First-principles data

CsCl-type TaW | PBEsol | volume 16.5 Å³ per atom
Tl₃AsSe₂S (space group No. 8), (010) face, 14.4 Å thick | PBE | electron affinity 3.47 eV
macedonite (PbTiO₃), neutral Pb-site vacancy, 30 atoms per supercell | HSE06 | calculated widest gap near the Fermi level 1.439 eV | calculated gap between filled and empty levels 1.377 eV
RhO2 (space group P42/mnm), N substituting for O, 1 in 16 | r2SCAN | substitution energy 2.47 eV
Sc3YAl2N6 (space group C2), Mg substituting for Al (6-fold site), 1 in 6 | MACE-MPA-0+D3(BJ) (machine-learned potential) | substitution energy 0.54 eV
WMoN₂ (space group No. 156), (11-20) face, 5.9 Å thick | PBE | surface energy 1.24 J/m²
wurtzite CdTe (space group P63mc), (10-10) surface, 7.9 Å film | HSE06@PBE | calculated smallest direct gap 2.097 eV; vs expt.: CdTe (P63mc): band gap = 1.47 eV (film, UV-Vis absorption)
CuCrBr₄ (space group No. 10), two-dimensional structure, 2-layer | vdW-DF2 | magnetic moment 0.50 μB per atom
NaCrSe₂ (space group No. 166), (11-20) face, 7.4 Å thick | r2SCAN | ionization energy 4.60 eV
vacancy-ordered double perovskite Rb₂TeBr₆, Cs atom occupying a Rb lattice site, 1 out of 8 | HSE06@PBE | calculated widest gap near the Fermi level 2.663 eV | calculated gap between filled and empty levels 2.663 eV; vs expt.: undoped Rb2TeBr6 (Fm-3m): optical gap = 2.0 eV (300 K, diffuse reflectance)
SrCaTi₂O₆ (space group No. 121) | PBE | calculated band gap 2.23 eV
Zr₂TaNbN₄ (space group No. 187), neutral C interstitial, 32 atoms per supercell | PBE | largest shift of a host atom 0.713 Å